First-principles data

Calculations on lithium magnesium germanate (Li2MgGeO4) [Pmn2_1, No. 31] with hybrid DFT (HSE06) yield a calculated energy gap of 5.9 eV. As measured, it has a band gap of 5.47 eV (orthorhombic Pmn2_1, powder, 300 K, diffuse reflectance spectroscopy).

Calculations on AlCdSbSe [R3m, No. 160] with hybrid DFT (HSE06) yield a calculated energy gap of 1.0 eV.